Compound & Space group & Case & Functional & Remark & Result & experimental value \\
\hline
Mg₃Al₃Sb₃SO₂ & Cm, monoclinic & keeping the Cd₃Al₃Sb₃SO₂ lattice & SevenNet-l3i5 (machine-learned potential) & without LO-TO splitting & highest zone-center phonon frequency 556 cm-1 & - \\
Hf3ZrC2N2 & P-6m2 & - & SG4 & - & density of states within about 0.2 eV of the Fermi level 0.234 states/eV per atom & - \\
K₃LuTa₂O₈ & P3̄m1, trigonal & - & PBEsol & - & bulk modulus 44 GPa & - \\
Sr₂MgAl₃ & Cm, monoclinic & - & HSE06 & - & calculated band gap 0.00 eV & - \\
Co₂B & I4/mcm, tetragonal & - & LDA & - & density of states within about 0.2 eV of the Fermi level 1.104 states/eV per atom; spin polarisation near the Fermi level -46.35 %; largest spin moment on one atom 0.725 μB & ordered moment = 0.81 μB (single crystal, for Co, magnetometry) \\
TiSi2-type RuAl₂ & - & - & revTPSS & - & volume 13.7 Å³/atom & - \\
MgBeZn₂S₄ & R3m, rhombohedral & - & r2SCAN & - & lowest optical phonon at the zone centre (negative if imaginary) 58.87 cm⁻¹ & - \\
Ac₂O₃ & P3̄m1, trigonal & pressurized to 8 GPa & HSE06 & - & calculated band gap 5.26 eV & - \\
Ti3Pt2Si & P4/mmm & - & PBEsol & - & elastic constant C33 330.0 GPa; elastic constant C44 105.0 GPa; Poisson's ratio (Hill average) 0.309; longitudinal speed of sound in a polycrystal 5.369 km/s; transverse speed of sound in a polycrystal 2.820 km/s; elastic Debye temperature 383.8 K & - \\
Pb₃SnTe₄ & C2/m, monoclinic & - & r2SCAN & doubtful & hole mass (harmonic mean over directions) 0.108 m_e & - \\
tetradymite-type Sb₂SeTe₂ & R3̄m, rhombohedral & - & r2SCAN+D3(BJ) & - & lowest optical phonon at the zone centre (negative if imaginary) 44.75 cm⁻¹ & - \\
Al₃BN₃P & P3m1, trigonal & keeping the Ga₃BN₃P lattice & HSE06 & - & calculated band gap 2.02 eV & - \\
ordered GeSSe₀.₅Te₀.₅ & P3m1, trigonal & - & rMS-RPBEl & doubtful: it includes the strain energy of another functional's geometry & formation energy 0.02 eV/atom & - \\
Nb₃Pd & Pm3̄n, cubic & - & PBEsol & - & bulk modulus 202 GPa & - \\
Ag₂Cu₂TiS₄ & I4̄2m, tetragonal & - & PBEsol & doubtful & mean electron effective mass 0.87 m_e & - \\
AgLiTe & Pnma, orthorhombic & - & r2SCAN & - & hole mass (harmonic mean over directions) 0.469 m_e & - \\
Ag₄SnSb & P4/mmm, tetragonal & - & HSE06 & - & density of states within about 0.2 eV of the Fermi level 0.295 states/eV per atom & - \\
ordered CsAcSe₀.₅S₁.₅ & Pm, monoclinic & uniaxial strain ∥ [100]: +0.8% & PBEsol & - & volume 34.8 Å³/atom & - \\
PdCu2Sn2 & P-6m2 & - & PET-OMat-S (machine-learned potential) & - & bulk modulus 96 GPa & - \\
SnZn3Se4 & R3m & - & r2SCAN+rVV10 & - & calculated smallest direct gap 1.067 eV & - \\
Cr3Si-type Mo₃Pt & - & - & r2SCAN & - & density 12.91 g/cm³; mean distance to the nearest neighbour 2.569 Å; lattice constant a 4.990 Å; mean distance from Pt to its 12 nearest neighbours 2.790 Å & a = 4.989 Å (A15) \\
NbNi₂ & P6/mmm, hexagonal & - & MACE-MPA-0 (machine-learned potential) & - & bulk modulus 212 GPa & - \\
ScAgCd₂ & Fm3̄m, cubic & under biaxial strain of -0.8% in the (111) plane & HSEsol & - & volume 19.0 Å³/atom & - \\
Na₃LuI₆ & R3, rhombohedral & - & HSE06 & without LO-TO splitting & highest zone-center phonon frequency 146 cm-1 & - \\